First-principles data

With DFT (PBEsol), we obtain for Ag4OI2 (I4/mmm, tetragonal) (in the Na4OI2 lattice) (remark: doubtful) an average DOS within approximately ±0.2 eV of the Fermi level of 0.069 states/eV per atom.

With GW (G0W0@LDA), we obtain for ordered Hf0.5Zr0.5O2 (P-4m2, tetragonal) (under biaxial strain of -1.6% in the (001) plane) a calculated band gap E_g of 6.2 eV.

With r2SCAN+rVV10, we obtain for cubic Laves phase EuPd2 a magnetic moment of 2.4 Bohr magnetons per atom. When EuPd2 (Fd-3m) is measured, the net moment is 2.33 μB/atom (by magnetisation measurements, on a single crystal).

With PBE+U, we obtain for LiFeS2O8 (C2/m, monoclinic) (at 6 GPa) a largest on-site spin moment of 4.250 Bohr magnetons. Experiment gives LiFeS2O8 (P21/c) at ambient pressure an ordered moment of 4.33 μB (for Fe, 1.85 K, neutron powder diffraction).

With r2SCAN+rVV10, we obtain for TiMo3S4Se4 (Pmm2, orthorhombic) (under biaxial strain of +2% in the (010) plane) an atomic volume of 20 Å³/atom.

With AM05, we obtain for Sn2Ge2SeTe3 (Cm) (+1.6% uniaxial strain along [001]) (remark: doubtful) a reciprocal of the direction-averaged inverse hole effective mass of 0.096 mₑ.

Calculations on Hf2CSi (Pmmn) with SCAN yield an average DOS within approximately ±0.2 eV of the Fermi level of 0.230 states/eV per atom.

Calculations on Hf3ZrC3N (Pmmm, orthorhombic) with revPBE (remark: doubtful: it includes the strain energy of another functional's geometry) yield a ΔH_f of -1.2 eV per atom.

With PBE+D3(BJ), we obtain for BiSb (Fm-3m) (remark: doubtful) an average DOS within approximately ±0.2 eV of the Fermi level of 0.175 states/eV per atom and a Fermi-surface average of v_F of 6.819 10⁵ m/s.

Calculations on CuGaOTe (P3m1, trigonal) with DFT (PBEsol) yield an average DOS within approximately ±0.2 eV of the Fermi level of 0.494 states/eV per atom and a Fermi-surface average of v_F of 4.367 10⁵ m/s.

With HSE06@PBE, we obtain for ordered GaP0.875As0.125 (F-43m, cubic) a calculated band gap E_g of 2.1 eV.

Calculations on Ni2Cu3Al3 (C2/m, monoclinic) (under biaxial strain of +1.5% in the (010) plane) with PET-OMAD-S (machine-learned potential) yield an E_strain of 3.437 meV per atom and an average in-plane stress (σ_xx + σ_yy)/2 (tensile > 0) of 2.822 GPa.